Computed values

At the GGA-PBE level, Br2CaIRb [Pmma] shows a volume per atom of 41 Å^3/atom. At the GGA-PBE level, Ge11MgV4 [P4mm] shows a volume per atom of 17 Å^3/atom. At the GGA-PBE level, elpasolite Cl6Cs2LaLi [Fm-3m] shows a volume per atom of 32 Å^3/atom. At the rigid-ion Morse (force field) level, anatase-type SnO2 [I41/amd] shows a volume per atom of 13 Å^3/atom. Experimentally, SnO2 (P42/mnm) has a volume of 11.92 Å³/atom (diffraction).